Simulation summary

Task: estimate the r²SCAN result for hexagonal Mg₂Be₃Si [P6₃/mmc].
Answer: V/N 12.7 A^3/atom

Task: estimate the r2SCAN+U result for orthorhombic LiMn₂FeO₄ [Pmn2₁].
Answer: V/N 12.2 A^3/atom

Q: What does HSE give for CdB2O4 [P21/c]?
A: The V/N is 10.8 A^3/atom.

Q: What does r2SCAN+U give for monoclinic Li₃FeAl₂O₆ [C2/m]?
A: The V/N is 8.4 A^3/atom.

Q: What does GGA-PBE give for ErRuSn [P-62m]?
A: The V/N is 20.8 A^3/atom.

Task: estimate the r²SCAN result for cubic Fe₅Ni₄Ge₄ [P-43m].
Answer: V/N 13.5 A^3/atom

Task: estimate the r²SCAN result for rhombohedral Ca₃Mn₂Ni₇ [R-3m].
Answer: V/N 15.1 A^3/atom

Task: estimate the r²SCAN result for hexagonal LaCo₂Al₉ [P6/mmm].
Answer: V/N 17.1 A^3/atom

Q: What does r²SCAN give for Sr3Ca2PtCd2 [Fmmm]?
A: The V/N is 33.7 A^3/atom.

Task: estimate the GGA-PBE result for Cs2AgTaS4 [Fddd].
Answer: V/N 34.2 A^3/atom
Measurements on Cs2AgTaS4 (Fddd) find a volume of 32.40 Å³/atom (diffraction).

Q: What does r2SCAN+rVV10 give for orthorhombic CsPd₂P₂ [Cmcm] (NSP calculation)?
A: The V/N is 24.3 A^3/atom.

Task: estimate the r²SCAN result for ThO2 [P4/nmm].
Answer: V/N 14.0 A^3/atom
Experimentally, ThO2 (Fm-3m) has a volume of 14.57 Å³/atom (diffraction).

Task: estimate the HSE06+D3 result for orthorhombic OsSe₂ [Pnnm].
Answer: V/N 17.6 A^3/atom
In the lab, OsSe2 (Pa-3) shows a volume of 17.52 Å³/atom (diffraction).

Task: estimate the r²SCAN result for LaAuZn [P63/mmc].
Answer: V/N 23.3 A^3/atom

Q: What does HSE give for hexagonal PbPtO₃ [P6₃]?
A: The V/N is 16.2 A^3/atom.

Q: What does r²SCAN give for tetragonal CsTlOF₂ [P4/mmm]?
A: The V/N is 18.2 A^3/atom.

Task: estimate the r2SCANh result for monoclinic LiInW₂O₈ [C2/c].
Answer: V/N 11.4 A^3/atom
In the lab, LiInW2O8 (C2/c) shows a volume of 11.47 Å³/atom (293 K, diffraction).

Q: What does r²SCAN give for LiTiRhSn [F-43m]?
A: The V/N is 15.3 A^3/atom.

Task: estimate the GGA-PBE result for hexagonal WBeB [P6₃/mmc].
Answer: V/N 9.3 A^3/atom

Task: estimate the GGA-PBEsol result for orthorhombic Sr₂FeGaO₅ [Ima2].
Answer: V/N 12.9 A^3/atom

Task: estimate the r2SCAN+D4 result for monoclinic GaWCl₆ [Pm].
Answer: V/N 26.7 A^3/atom

Task: estimate the GGA-PBE result for Fe3Co2 [Pnma].
Answer: V/N 11.5 A^3/atom

Q: What does GGA-PBE give for tetragonal CaAl₂S₄ [I-4]?
A: The V/N is 23.8 A^3/atom.

Task: estimate the r2SCAN+rVV10 result for CsPbI₂Br perovskite [P4/mmm].
Answer: V/N 46.4 A^3/atom
Measurements on CsPbI2Br (P21/m) find a volume of 48.16 Å³/atom (295 K, diffraction).